formula & space group & method & result & observed \\
\hline
orthorhombic La$_{3}$LuSe$_{6}$ & Pnnm, No. 58 & rVV10 & volume 28.1 Å³/atom & volume 26.68 Å³/atom (193 K, diffraction) \\
defect stannite HgIn$_{2}$Te$_{4}$ & - & r2SCANh & lattice constant a 6.252 Å; lattice constant c 12.809 Å & a = 6.186, c = 12.37 Å (defect stannite) \\